First-principles data

WHfO4 in Cmmm | DFT (LDA) | volume: 12 Å³/atom
YInN2 in P-3m1, at 4 GPa | DFT (PBEsol) | volume: 13 Å³/atom
scandium aluminate (ScAlO3) in R32, R3 order with 43% unlike pairs | rigid-ion Morse (force field) | volume: 10 Å³/atom [experimental value: ScAlO3 (Pnma): volume = 9.30 Å³/atom (293 K, diffraction)]
ordered AlP0.75As0.25 in Pm, +0.75% biaxial strain in the (100) plane | PET-OMAD-S+D3(BJ) (machine-learned potential) | volume: 21 Å³/atom
PbSiCSn in R3m | rev-vdW-DF2 | volume: 21 Å³/atom
cubic barium stannate in Pm-3m | DFT (PBEsol) | volume: 15 Å³/atom [experimental value: volume = 13.87 Å³/atom (diffraction)]
Si2GeO6 in C2, +1.6% biaxial strain in the (001) plane | PET-OMat-S (machine-learned potential) | volume: 14 Å³/atom
ordered Zr0.5Ti0.5N in P4/mmm, +2.25% biaxial strain in the (100) plane | MACE-MPA-0 (machine-learned potential) | volume: 11 Å³/atom